Pt3TeSe5 [R3]
functional: r2SCAN+D3(BJ)
ΔEf: -0.43 eV atom⁻¹

Ca2NiP [Amm2]
functional: LAK
density of states within about 0.2 eV of the Fermi energy: 0.601 states/eV per atom
⟨vF⟩: 2.726 10⁵ m/s

Fe6Co3Ni intermetallic [Amm2]
functional: LDA
remark: doubtful: it includes the strain energy of another functional's geometry
ΔEf: 0.08 eV atom⁻¹

beryllium cadmium selenide (BeCdSe2) [Cm], (010) plane strained biaxially by -0.75%
functional: r²SCAN
atomic volume: 22.1 A^3/atom

FePt3 intermetallic [P4/mmm]
functional: EAM (force field)
atomic volume: 13.9 A^3/atom
measured: FePt3 (Pm-3m): volume = 14.42 Å³/atom (diffraction)

rubidium sodium lithium sulfide (Rb2NaLiS2) [P-4m2]
functional: PBEsol+D3
computed Eg: 2.59 eV

Zr4CN3 [R-3m]
functional: PET-MAD-S 1.6 (machine-learned potential)
atomic volume: 12.4 A^3/atom

Cu3Zn5 intermetallic [Cmmm]
functional: GGA-PBEsol
incompressibility: 127 GPa

Zr3W intermetallic [Pm-3n]
functional: GGA-PBEsol
atomic volume: 19.9 A^3/atom

La2Zn2AsSbO2 [P4mm], (001) plane strained biaxially by +2.4%
functional: GAM
strain-induced change in total energy: 7.954 meV/atom
direction-averaged in-plane stress σip (positive for tension): 2.710 GPa

scandium lead tin oxide (Sc2PbSnO6) [R3], (0001) plane strained biaxially by +3%
functional: GGA-PBEsol
strain-induced change in total energy: 20.76 meV/atom
direction-averaged in-plane stress σip (positive for tension): 8.424 GPa

InSbV2O8 [P2]
functional: PET-MAD-S 1.6 (machine-learned potential)
incompressibility: 12 GPa